Calculated properties

Task: estimate the HSE06+D3(BJ) result for a Bi substitutional on S (BiS) in GaS (gallium(II) sulfide) (R-3m, #166) (1 out of 26).
Answer: theoretical largest E_g near the Fermi energy 1.983 eV and theoretical E_gap (HOMO-LUMO) 0.000 eV
In experiments on GaS (3-layer polytype, R-3m), the band gap is 2.55 eV (film, room-temperature photoluminescence).

Task: estimate the r²SCAN result for a neutral interstitial H atom (H_i) in NiGe2 (nickel digermanide) (Fm-3m, #225) (24-atom supercell).
Answer: largest host-atom relaxation distance 0.170 Å

Q: What does PET-OMAD-S (machine-learned potential) give for the (001) face of KAuI4 (potassium tetraiodoaurate) (P2_1/c, #14) (film thickness 13.5 Å)?
A: The surface energy γ is 0.1 J/m².

Q: What does r²SCAN give for the (010) face of La3Pt3Ge (P-1, #2) (film thickness 10.9 Å)?
A: The surface energy γ is 0.8 J/m².

Q: What does r²SCAN give for Hg6Te5Se (Pm, #6)?
A: The cell volume per atom is 35 A^3/atom.

Task: estimate the GGA-PBEsol result for a Mo substitutional on Cu (MoCu) in 3R-copper indium oxide (1 out of 7) (remark: doubtful: the moment doesn't fit the electron count, so bands are partly filled on this k-mesh).
Answer: total spin magnetic moment of the cell 4.334 Bohr magnetons and maximum local spin moment 2.884 Bohr magnetons

Task: estimate the r²SCAN result for Fe substituting for Cr in Ta3Nb2CrC6 (P3m1) (1 in 4).
Answer: density of electronic states g(E) within roughly 0.4 eV on either side of the Fermi level 0.320 states/eV per atom, spin polarisation near the Fermi level -5.11 %, total spin magnetic moment of the cell 9.416 Bohr magnetons and maximum local spin moment 2.777 Bohr magnetons

Q: What does GGA-PBEsol give for a Cl substitutional on S (ClS) in Sc5Sb3S (P-31m, #162) (1 out of 6)?
A: The density of electronic states g(E) within roughly 0.4 eV on either side of the Fermi level is 0.702 states/eV per atom.

Q: What does r²SCAN give for Sb substituting for Te (4-fold site) in Cs2Te3 (Immm) (1 in 21)?
A: The theoretical largest E_g near the Fermi energy is 0.475 eV and the theoretical E_gap (HOMO-LUMO) is 0.475 eV.

Task: estimate the PET-OMat-S (machine-learned potential) result for Ni5Ge (C2/m, #12).
Answer: lowest ω_opt(Γ) (< 0 if imaginary) 144.6 cm⁻¹

Task: estimate the GGA-PBEsol result for a Ba substitutional on Cs (BaCs) in CsK2CoO2 (I4/mmm, #139) (1 out of 5) (remark: doubtful).
Answer: total spin magnetic moment of the cell 9 Bohr magnetons

Q: What does r²SCAN give for InGa5N5Sb (P3m1, #156)?
A: The length of lattice vector a is 3.232 Å and the unit-cell parameter c is 19.94 Å.

Q: What does HISS give for the (100) face of Ag2SiSe3 (Cmc2_1, #36) (film thickness 18.0 Å)?
A: The theoretical direct gap E_g,dir is 2.442 eV.

Q: What does r2SCAN+SOC give for the (100) face of Ta2MoSi2 (P4/mbm, #127) (film thickness 13.1 Å)?
A: The surface energy γ is 2.5 J/m².

Q: What does PBEsol+DMFT give for LaCrF6 (Fm-3m, #225)?
A: The highest long-lived on-site d-electron moment in the paramagnetic (PM) phase is 2.928 Bohr magnetons and the maximum instantaneous local moment of a d shell is 3.013 Bohr magnetons.

Q: What does GGA-PBEsol give for a Si substitutional on Pt (SiPt) in L10 CoPt (1 out of 16)?
A: The density of electronic states g(E) within roughly 0.4 eV on either side of the Fermi level is 1.186 states/eV per atom, the spin polarisation near the Fermi level is -54.49 %, the total spin magnetic moment of the cell is 33.32 Bohr magnetons and the maximum local spin moment is 1.825 Bohr magnetons.

Q: What does r²SCAN give for the (10-11) face of LiSnAs (R-3m, #166) (film thickness 7.2 Å)?
A: The ionization potential (IP) is 3.8 eV.

Task: estimate the r²SCAN result for the (11-20) face of ScInSe2 (R3m, #160) (film thickness 5.7 Å).
Answer: EA 3.8 eV

Q: What does HISS give for the (100) face of AgPbSeF (P4/nmm, #129) (film thickness 12.3 Å)?
A: The theoretical E_gap is 2.4 eV.

Q: What does r2SCAN+D3(BJ) give for the (11-20) face of Sc2SnN (R-3m, #166) (film thickness 8.2 Å)?
A: The WF is 3.3 eV.

Task: estimate the vdW-DF-cx result for Sc5Ir4In (P4/mmm, #123) (remark: doubtful: it includes the strain energy of another functional's geometry).
Answer: formation enthalpy -1.0 eV per atom

Task: estimate the optB86b-vdW result for SrCa11 (P4/mmm).
Answer: density of electronic states g(E) within roughly 0.4 eV on either side of the Fermi level 1.209 states/eV per atom

Q: What does GGA-PBEsol give for an Al substitutional on In (AlIn) in InGaSb2 (Pmc2_1, #26) (1 out of 8)?
A: The substitutional energy is -0.1 eV.

Q: What does AM05+U give for BaSrTiSnO6 (F-43m, #216)?
A: The bulk modulus K is 164 GPa.